4H-SnS2 (space group P63mc), Zn_Sn center, 1 in 8 / HSE06 (remark: doubtful: it includes the strain energy of another functional's geometry) / substitution energy: 2.7 eV
Ag1 Cu3 O12 V4 (space group Im-3), neutral vanadium-on-Cu antisite defect, 40-atom cell / r²SCAN+D3(BJ) / spin polarization near the Fermi level: 95.27 % / total spin magnetic moment of the cell: 4 Bohr magnetons / maximum atom-resolved spin moment: 1.110 Bohr magnetons
MgCdSeTe (space group Cc) / PBEsol / isotropic aggregate VS: 1.710 km s⁻¹ / Debye characteristic temperature from elastic data: 183.9 K
In3 Zr5 (110) (space group Fmmm), 7.6 Å film / r²SCAN / work function: 4.2 eV
La2 Se12 Ti13 (space group P1), middle pair / PET-OMat-S (machine-learned potential) / pairwise interaction energy ΔE_int (positive = repulsive): -1.047 eV
H2 Li1 N1 (space group C2/c), two-dimensional (2D) nanosheet, 3 layers / r²SCAN+D3(BJ) / cleavage energy Ecl: 0.3 J m-2
Ir2InGa (space group P4/mmm), (110) surface, 12.6 Å film / r²SCAN / work function: 4.9 eV
Sn2Ge5Si (space group Pm), As substituting for Sn (next to 2 Ge and 2 Si), 25% As / r²SCAN / density of states N(E) averaged over approximately EF ± 0.4 eV: 0.198 states/eV per atom
Hf1 In5 Lu2 (space group Cmmm) / r²SCAN+SOC / theoretical energy band gap: 0.0 eV
ordered Sn0.6Ge0.3Si0.1 (space group Cm), V_Sn^{×} center (site 2 of 6), 30-atom cell, from the pure elements / HSE06 (remark: doubtful: it includes the strain energy of another functional's geometry) / defect formation energy: 1.8 eV
Ag1 Au1 Cu1 Sn1 (001) (space group P21/m), 10.4 Å film / PBEsol / work function: 4.5 eV
ordered Ta0.5Nb0.5As0.5P0.5 (010) (space group Cm), 8.4 Å film / r²SCAN / surface formation energy: 2.6 J m-2
Pd1 Rh5 (110) (space group P4/mmm), 5.7 Å film / optPBE-vdW (remark: doubtful: it includes the strain energy of another functional's geometry) / surface formation energy: 2.3 J m-2
MgZn2Se2Te (space group Cmc21) / PBEsol / mean atomic volume: 25 Å^3/atom
Mg1 Si2 Sr1 Zn2 (11-20) (space group P-3m1), 4.2 Å film / MS-PBEl / theoretical Eg (direct): 0.213 eV
MgYAl (space group P63/mmc), (10-10) surface, 17.4 Å film / PBEsol / surface formation energy: 1.5 J m-2
ordered Zr0.5Ti0.5Te3 (space group P-1) / HSE06+D3(BJ) / theoretical energy band gap: 0.0 eV
B1 Ge3 Ta5 (space group P63/mcm), C_i^{×} center, 36-atom cell, from the pure elements / HSE06 (remark: doubtful: it includes the strain energy of another functional's geometry) / defect formation energy: 2.7 eV
BeZnGe2As4 (space group I-4), (100) surface, 11.0 Å film / PBEsol / ionization potential: 5.1 eV
Cu2 Si2 Yb1 (100) (space group I4/mmm), 3.9 Å film / SevenNet-l3i5 (machine-learned potential) / surface formation energy: 1.1 J m-2
Co1 Cs2 Pd2 S4 (space group Fmmm), V_Cs^{×} center, 36-atom cell / r²SCAN+rVV10 / total spin magnetic moment of the cell: 5 Bohr magnetons / maximum atom-resolved spin moment: 1.418 Bohr magnetons
ordered ZnSnP0.5As1.5 (space group C2), Si_P center, 1 in 4 / HSE06 / theoretical largest energy gap near the Fermi level: 0.691 eV / theoretical E_LUMO − E_HOMO: 0.000 eV
ZrTi2V2N5 (space group I4/mmm) / TM (remark: doubtful: it includes the strain energy of another functional's geometry) / heat of formation: -1.5 eV/atom
Rh1 Ru1 Sn1 Zn1 (space group F-43m) / LDA (remark: doubtful: it includes the strain energy of another functional's geometry) / heat of formation: -0.3 eV/atom
In2BiSe4 (space group Imma), Pb substituting for In (6-fold site), 1 in 8 / r²SCAN / density of states N(E) averaged over approximately EF ± 0.4 eV: 0.192 states/eV per atom
C1 Sc3 Si1 (space group Pm-3m), Ge_Si center, 1 in 8 / HSE06 / density of states N(E) averaged over approximately EF ± 0.4 eV: 0.369 states/eV per atom
ordered Ba0.5Sr0.5Ga2O4 (space group Imm2) / r²SCAN / lattice constant a: 8.447 angstrom / b-axis length: 9.283 angstrom / lattice parameter c: 5.237 angstrom
La5Ag2Sn (space group I4/mcm), Y substituting for La (12-fold site), 1 in 20 / r²SCAN / substitution energy: 0.0 eV
Cr1 F1 Li2 O2 (space group P-3m1), V_F^{×} center, 24-atom cell / N12 (remark: not the ground state) / theoretical largest energy gap near the Fermi level: 0.504 eV / theoretical E_LUMO − E_HOMO: 0.000 eV
C2 Ge1 S1 Zr4 (space group P-6m2) / PBEsol / minimum optical phonon frequency ω_min at the Γ point (imaginary modes negative): 93.49 1/cm
α-ZrNCl / HSE06+D3(BJ) / theoretical energy band gap: 2.9 eV; vs experiment: ZrNCl (R-3m): band gap 3.0 eV
Mo2 Ni1 Rh1 (space group Pmmm) / vdW-DF-cx (remark: doubtful: it includes the strain energy of another functional's geometry) / heat of formation: -0.1 eV/atom